Simulation summary

Q: What does DFT (r2SCAN) give for InS (Pnnm) (+1.5% uniaxial strain along [001], other dimensions held)?
A: The m_h* (harmonic average over directions) is 0.595 m₀, the strain energy E_s is 1.220 meV per atom and the uniaxial stress (tension positive) is 1.110 GPa.

Q: What does r2SCAN+D3(BJ) give for AlPS2Se2 (P1)?
A: The m_h* (harmonic average over directions) is 0.858 m₀.

Q: What does PBEsol+D4 give for C3H3BrO2 (Cmc21) (at 3 GPa)?
A: The m_h* (harmonic average over directions) is 2.697 m₀.

Q: What does hybrid DFT (HSE06) give for Al4P3Bi (I-42m) (remark: doubtful)?
A: The m_h* (harmonic average over directions) is 0.293 m₀.

Task: estimate the hybrid DFT (HSE06) result for scheelite LuNbO4 (I41/a) (+2.4% biaxial strain in the (001) plane) (remark: doubtful).
Answer: m_h* (harmonic average over directions) 2.088 m₀

Q: What does DFT (PBEsol) give for SrHfPb2O6 (F-43m) (remark: doubtful)?
A: The m_h* (harmonic average over directions) is 1.461 m₀.

Q: What does DFT (LDA) give for BP (P63/mmc)?
A: The m_h* (harmonic average over directions) is 0.310 m₀.

Q: What does DFT (PBEsol) give for CuNbO3 (C2/m) (+1.5% uniaxial strain along [001], other dimensions held) (remark: doubtful)?
A: The m_h* (harmonic average over directions) is 4.394 m₀.

Q: What does DFT (r2SCAN) give for C16H11N3 (P-1) (at 1 GPa)?
A: The m_h* (harmonic average over directions) is 2.067 m₀.

Task: estimate the DFT (PBEsol) result for Zr4Fe2Pt2SbAs3 (C2) (-1.5% biaxial strain in the (100) plane).
Answer: m_h* (harmonic average over directions) 1.309 m₀, strain energy E_s 6.910 meV per atom and average in-plane stress (tensile positive) -4.061 GPa

Task: estimate the TASK result for HgSe (P3221) (+2.4% uniaxial strain along [1-100]).
Answer: m_h* (harmonic average over directions) 1.267 m₀
As measured, unstrained HgSe (zinc blende, F-43m) has a hole mass of 0.78 m_e (single value).

Q: What does hybrid DFT (HSE06) give for PbTi2SnO6 (Amm2) (remark: doubtful)?
A: The m_h* (harmonic average over directions) is 0.628 m₀.

Q: What does DFT (r2SCAN) give for PbMoO4 (I41/a) (at 16 GPa)?
A: The m_h* (harmonic average over directions) is 0.961 m₀.

Task: estimate the DFT (PBEsol) result for MoWN4 (P-6m2) (+3% biaxial strain in the (11-20) plane, other dimensions held).
Answer: m_h* (harmonic average over directions) 0.441 m₀, strain energy E_s 48.51 meV per atom and average in-plane stress (tensile positive) 26.07 GPa

Q: What does DFT (PBEsol) give for BeMg7S6Se2 (P3m1)?
A: The m_h* (harmonic average over directions) is 0.671 m₀.

Task: estimate the DFT (PBEsol) result for Na2LiSbSe4 (I-4) (remark: doubtful: it relaxed to a cell whose proportions differ from the given one's by over 8%).
Answer: m_h* (harmonic average over directions) 0.964 m₀ and median energy of optical transitions 4.436 eV

Task: estimate the SG4 result for C4Br2F6Te (C2/c).
Answer: m_h* (harmonic average over directions) 2.389 m₀

Q: What does DFT (PBEsol) give for Ca5MgTe5S (Cm) (+1.5% biaxial strain in the (100) plane, other dimensions held)?
A: The m_h* (harmonic average over directions) is 0.368 m₀, the strain energy E_s is 3.615 meV per atom and the average in-plane stress (tensile positive) is 1.395 GPa.

Q: What does r2SCAN+D3(BJ) give for C5H5Cl3Ti (P21/m) (at 1 GPa)?
A: The m_h* (harmonic average over directions) is 3.327 m₀.

Q: What does GLLB-SC give for Mg3TeSe2 (Immm) (+2% biaxial strain in the (010) plane, other dimensions held)?
A: The m_h* (harmonic average over directions) is 0.567 m₀.

Q: What does DFT (LDA) give for Cd2HgZnS4 (Pm) (+3% biaxial strain in the (001) plane, other dimensions held)?
A: The m_h* (harmonic average over directions) is 0.273 m₀, the strain energy E_s is 18.68 meV per atom and the average in-plane stress (tensile positive) is 4.064 GPa.

Q: What does DFT (r2SCAN) give for YCrO3 (Pnma) (+1.6% uniaxial strain along [100]) (remark: not the ground state)?
A: The m_h* (harmonic average over directions) is 2.695 m₀, the max. atomic spin moment m_s is 2.827 μB, the strain energy E_s is 2.044 meV per atom and the uniaxial stress (tension positive) is 3.932 GPa.
In the lab, unstrained YCrO3 (orthorhombic perovskite, Pnma) shows an ordered moment of 2.45 μB (for Cr, 12 K, neutron powder diffraction).

Task: estimate the SG4 result for YCuGeS3 (P21/m).
Answer: m_h* (harmonic average over directions) 0.971 m₀

Task: estimate the mBJ result for Sr3WO6 (Fm-3m) (on the lattice of Ba3WO6) (remark: doubtful).
Answer: m_h* (harmonic average over directions) 2.622 m₀

Q: What does vdW-DF-C09 give for YSeCl (Pmmn) (remark: doubtful)?
A: The m_h* (harmonic average over directions) is 0.658 m₀.

Q: What does HLE17 give for a sheet of InBr3 (remark: doubtful)?
A: The m_h* (harmonic average over directions) is 2.462 m₀.

Task: estimate the r2SCAN+D3(BJ)-ATM result for C3H5N9 (P-1).
Answer: m_h* (harmonic average over directions) 5.489 m₀

Q: What does DFT (r2SCAN) give for LaAu2GaO4 (C2/m) (remark: doubtful)?
A: The m_h* (harmonic average over directions) is 0.656 m₀.

Task: estimate the DFT (PBEsol) result for Ga2Al2NP3 (P3m1) (-1.5% uniaxial strain along [0001]) (remark: doubtful: the gap is so narrow that the bands may be inverted).
Answer: m_h* (harmonic average over directions) 0.321 m₀

Q: What does r2SCAN+D3(BJ) give for BiSbSeTe2 (C2)?
A: The m_h* (harmonic average over directions) is 0.409 m₀.

Task: estimate the DFT (r2SCAN) result for Ca4ZnS5 (R-3m).
Answer: m_h* (harmonic average over directions) 0.617 m₀

Task: estimate the GLLB-SC result for 1T-PtS2 (+3% biaxial strain in the (10-10) plane).
Answer: m_h* (harmonic average over directions) 0.581 m₀